Pd₂PtSn in P4/mmm, -1.5% equibiaxial strain in (001) / HSE06 hybrid DFT / volume per atom: 15.8 Å^3/atom
LaPdZnGe2 in I-4m2, -2% biaxial strain in the (110) plane / r2SCAN meta-GGA / lowest optical phonon frequency at Γ (imaginary shown as negative): 27.36 cm-1
AuAgCl₆ in R3̄ / PET-MAD-S 1.6 (machine-learned potential) / second-order elastic constant C44: 14.98 GPa / ν_VRH: 0.274 / speed of sound (longitudinal, polycrystalline): 2.859 km s⁻¹ / aggregate shear-wave velocity VS: 1.597 km s⁻¹ / ΘD (elastic): 182.8 K
Ba3Sc2Cu2O5S2 in I4/mmm / SevenNet-0 (machine-learned potential) / enthalpy of formation: -2.40 eV atom⁻¹
Lu2C3N6 in R-3c / r2SCAN meta-GGA / static k value: 8.4
calcium silicofluoride (CaSiF₆) in Fm3̄m / HSE06 hybrid DFT (remark: without LO-TO splitting) / highest phonon wavenumber at q = 0 (without LO–TO splitting): 719 cm-1
Heusler MnCo₂Sn, -3% [110] uniaxial strain / OFR2 / calculated E_gap: 0.00 eV
MgAs₂ in I4₁22, [110]–[001] shear strain: +1.8% / mTASK / calculated E_gap: 2.03 eV
NbRuMo₄ in P3m1 / PET-MAD-S 1.6 (machine-learned potential) / volume per atom: 15.7 Å^3/atom
Sc₂TiPt₃ in Immm / SOGGA11 / N(E) within ~0.2 eV of EF: 0.597 states/eV per atom
RbTaSCl₄ in C2, (010) plane strained biaxially by +2%, remaining dimensions unchanged / r2SCAN50 / calculated E_gap: 6.26 eV
Hf₂Ta₂CN₃ in P4mm, with the lattice vectors of Hf₂Zr₂CN₃ / HSE06 hybrid DFT / N(E) within ~0.2 eV of EF: 0.320 states/eV per atom
ZrTiAs in I4/mmm, under 10 GPa pressure / r2SCAN meta-GGA (remark: without LO-TO splitting) / highest phonon wavenumber at q = 0 (without LO–TO splitting): 382 cm-1
WNbC2 in Pmm2 / HSE06 hybrid DFT / calculated E_gap: 0.00 eV
LiNbCu4 in F-43m / PET-OMat-S (machine-learned potential) / volume per atom: 13.4 Å^3/atom
antiperovskite tetramanganese nitride in Pm3̄m, under 3 GPa pressure / HSE03 / volume per atom: 13.2 Å^3/atom [experimental value: Mn4N (Pm-3m) at ambient pressure: volume 11.57 Å³/atom (diffraction)]
NaBaBi in F4̄3m / MS2 / volume per atom: 42.7 Å^3/atom [experimental value: NaBaBi (P-62m): volume 36.16 Å³/atom (diffraction)]
Ti₃Si in Pmmn / r2SCAN meta-GGA / volume per atom: 15.4 Å^3/atom
NbCo₂Cu in Fm3̄m, +0.75% equibiaxial strain in (001) / AM05 / N(E) within ~0.2 eV of EF: 0.376 states/eV per atom / mean Fermi speed: 3.504 10⁵ m/s / strain energy: 0.607 meV per atom / direction-averaged in-plane stress σip (positive for tension): 1.012 GPa
In₂AlPSb₂ in I4̄m2 / DFT (PBEsol) / B0: 53 GPa
TiVN in P3m1 / MACE-MPA-0 (machine-learned potential) / second-order elastic constant C44: 51.26 GPa / ν_VRH: 0.322 / speed of sound (longitudinal, polycrystalline): 7.042 km s⁻¹ / aggregate shear-wave velocity VS: 3.606 km s⁻¹ / ΘD (elastic): 533.9 K
MgGeP2 in I-42d / GAM / volume per atom: 22.2 Å^3/atom
ScTaO4 in I41/amd / PET-OMAD-S (machine-learned potential) / volume per atom: 13.0 Å^3/atom
YPdGa₆ in P4/mmm / HSEsol / calculated E_gap: 0.00 eV